Simulation summary

Crystal	Symmetry	Case	Functional	Result	experiment
Ti2GeSi	P4/mmm	at 8 GPa	PET-OMat-S (machine-learned potential)	volume per atom 14.3 A^3/atom	-
bismuth manganite	#161	-	DFT (PBEsol)	theoretical Eg 0.00 eV	BiMnO3 (monoclinic distorted perovskite, C2/c): band gap = 0.9 eV (powder, soft X-ray emission and absorption)
Ti₂NbC₂N	#107	-	PET-OMat-S (machine-learned potential)	bulk modulus B 266 GPa	-
ScAlIn2O6	R3	-4.5% uniaxial strain along [0001], other dimensions held	DFT (PBEsol)	average distance from each atom to its closest neighbor 1.957 Å; shortest Sc–neighbor distance in the first coordination shell 2.024 Å; maximum distance from Sc to its first-shell neighbors 2.146 Å	-
Sc₅AlN₆	#12	+1.5% strain applied along the [100] axis	r2SCAN meta-GGA	maximum distance from Sc to its first-shell neighbors 2.288 Å; average Poisson strain -0.262 %	-
lanthanum yttrium oxide	#156	biaxially strained by +2% in the (0001) plane	DFT (PBEsol)	volume per atom 14.9 A^3/atom	-
palladium ditelluride	-	atomically thin sheet, both in-plane lattice constants changed by -2%	GLLB-SC	theoretical Eg 1.95 eV	-
zinc-blende cadmium selenide	#216	-	GW (G0W0@PBE)	theoretical smallest direct gap 1.194 eV	band gap = 1.7 eV (zincblende, 300 K)